* Ga2TeSe (P63mc): HSE06+D3 computed direct gap Eg,dir 1.319 eV; vs experiment: GaTe0.5Se0.5 (alloy, monoclinic, C2/m): band gap 1.8 eV (nanostructure, photoluminescence)
* InB3N2P2 (Pmm2), biaxially strained by +3% in the (010) plane: GW (G0W0 from HSE06) computed direct gap Eg,dir 0.899 eV, median energy of optical transitions 2.865 eV
* hexagonal strontium nickelate, uniaxial strain ∥ [1-100]: -1.5%: r²SCAN computed direct gap Eg,dir 1.839 eV
* Cs4Au2PSb (Amm2): HSEsol computed direct gap Eg,dir 1.577 eV
* hcp argon: rVV10 computed direct gap Eg,dir 8.359 eV; vs experiment: Ar (fcc, Fm-3m): band gap 14.19 eV
* orthorhombic molybdenum(VI) fluoride, uniaxial strain ∥ [001]: +1.5%: TM computed direct gap Eg,dir 4.019 eV
* Al8N2AsP3Sb2 (C2), fixed Ga8N2AsP3Sb2 cell: GW (G0W0 from HSE06) computed direct gap Eg,dir 1.872 eV, median energy of optical transitions 5.291 eV
* C4H6AuF6N2P (Pa-3), +2% [110] uniaxial strain, lateral dimensions fixed: PBEsol+D3(BJ) (remark: doubtful: the cells may differ in a second way, such as a distortion that only some of them made, so their differences needn't come from the stated change) computed direct gap Eg,dir 4.613 eV
* Sr3Mg2P4 (C2/m), +2% biaxial strain in (100), no Poisson relaxation: HSE06 computed direct gap Eg,dir 0.588 eV
* Mg2Zn6SeSTe6 (Cm), on the lattice of Cd2Zn6SeSTe6: GW (G0W0 from HSE06) computed direct gap Eg,dir 2.587 eV
* GeH3F2NOS (P-1), pressure: 0.5 GPa: B1WC computed direct gap Eg,dir 6.874 eV
* MoW3SSe7 (P3m1): HSE06+D3(BJ) computed direct gap Eg,dir 1.504 eV
* Ga6AsSb5 (C222): HSE06 computed direct gap Eg,dir 0.715 eV
* FeO4 (I-42m): sX-LDA computed direct gap Eg,dir 1.591 eV
* Rb2ZnF2I2 (I4/mmm): DD-r²SCANH computed direct gap Eg,dir 5.218 eV
* C10H7F2N3O (P-1), pressure: 0.5 GPa: HSE06+D3 computed direct gap Eg,dir 4.406 eV
* Pb5Zn2Se2Te5 (R3m), fixed Pb5Cd2Se2Te5 cell: LDA (remark: doubtful: the gap is so narrow that the bands may be crossed or inverted) computed direct gap Eg,dir 0.668 eV
* C3H6CrN2O6 (P21/m), pressure: 2 GPa: HSE06 computed direct gap Eg,dir 2.784 eV
* ZrMnO4 (P21/c), pressure: 6 GPa: AK13 computed direct gap Eg,dir 1.405 eV
* Sr2ScNbO6 (I4/m): GW (G0W0 from r²SCAN) computed direct gap Eg,dir 4.810 eV
* tetragonal silver gallium disulfide, biaxially strained by +3.6% in the (100) plane: HSE06 computed direct gap Eg,dir 2.168 eV, directional harmonic mean hole mass ⟨1/mh*⟩⁻¹ 0.622 m0, median energy of optical transitions 6.842 eV; vs experiment: unstrained AgGaS2 (I-42d): band gap 2.73 eV
* rhombohedral tungsten(IV) sulfide, uniaxial strain ∥ [1-100]: +1%: M06-2X computed direct gap Eg,dir 4.195 eV; vs experiment: unstrained WS2 (3R, R3m): smallest direct gap 2.06 eV (77 K, A exciton transition energy, exciton binding not added)
* Cs2ScBr5 (P4/mmm), fixed Cs2ScCl5 cell: HSE12s computed direct gap Eg,dir 4.232 eV
* TiRuAl2 (F-43m): ωB97X computed direct gap Eg,dir 4.617 eV